Computed values

Q: What does DFT-HSE06 give for In5B2AsSb6 (space group R3m)?
A: The cell volume per atom is 29.0 Å³/atom.

Q: What does PET-OMAD-S (machine-learned potential) give for Lu2RuP (space group Amm2) (remark: doubtful: it relaxed to a cell whose proportions differ from the given one's by over 8%)?
A: The bulk modulus is 100 GPa.

Task: estimate the MACE-MPA-0 (machine-learned potential) result for LaTiAs2 (space group R-3m).
Answer: C44 63.54 GPa, ν_VRH 0.268, longitudinal acoustic velocity (polycrystalline average) 4.817 km/s, vt (polycrystal) 2.712 km/s and θD from elastic constants 317.7 K

Q: What does evGW0@r2SCAN give for B2NP (space group P-4m2) (+1.5% biaxial strain in the (110) plane)?
A: The calculated Eg is 2.16 eV.

Task: estimate the LAK result for ZnSnP2 (space group P-4m2).
Answer: cell volume per atom 23.5 Å³/atom

Task: estimate the TPSSh result for chalcostibite CuSbS2 (+2.4% axial strain in the [100] direction).
Answer: calculated Eg 1.46 eV
In experiments on CuSbS2 (Pnma), the optical gap is 1.5 eV (surface oxidised to antimony oxide, optical measurements).

Q: What does DFT-HSE06 give for VWB2 (space group Amm2) (P = 10 GPa)?
A: The N(E) within ~0.2 eV of EF is 0.325 states/eV per atom and the average Fermi velocity is 6.271 10⁵ m/s.

Task: estimate the TASK result for CaCdZn2S4 (space group Amm2) (+1.5% uniaxial strain along [100], other dimensions held).
Answer: calculated minimum direct energy gap 3.207 eV

Task: estimate the SevenNet-l3i5 (machine-learned potential) result for GaAl4P2N3 (space group C2).
Answer: bulk modulus 104 GPa

Task: estimate the DFT (LDA) result for CsRbK2Au2Sb2 (space group Pm) (remark: doubtful: it includes the strain energy of another functional's geometry).
Answer: ΔHf -0.47 eV/atom

Q: What does DFT-HSE06 give for BeHgGeS4 (space group I-4)?
A: The lowest zone-centre optic mode frequency (negative when imaginary) is 60.39 1/cm.

Task: estimate the DFT-PBEsol result for yuanjiangite (AuSn) (+2.4% equibiaxial strain in (0001)).
Answer: lowest zone-centre optic mode frequency (negative when imaginary) 41.81 1/cm

Task: estimate the B3LYP result for Sr2Sc3InO8 (space group Cm) (+2.25% equibiaxial strain in (100)).
Answer: lowest zone-centre optic mode frequency (negative when imaginary) 59.81 1/cm

Q: What does PET-OMAD-S (machine-learned potential) give for Ag2SiSe3 (space group Cmc2_1)?
A: The ΔHf is -0.22 eV/atom.

Q: What does DFT-r2SCAN give for CaFe2O4-type SrIn2O4?
A: The ε(0) is 13.3.
As measured, it has a static permittivity of 12.3 (polycrystal, 96.5% dense, microwave dielectric measurement).

Q: What does DFT-PBEsol give for Ca2Cu2PAs (space group P-6m2) (+0.8% axial strain in the [1-100] direction)?
A: The lowest zone-centre optic mode frequency (negative when imaginary) is 91.24 1/cm.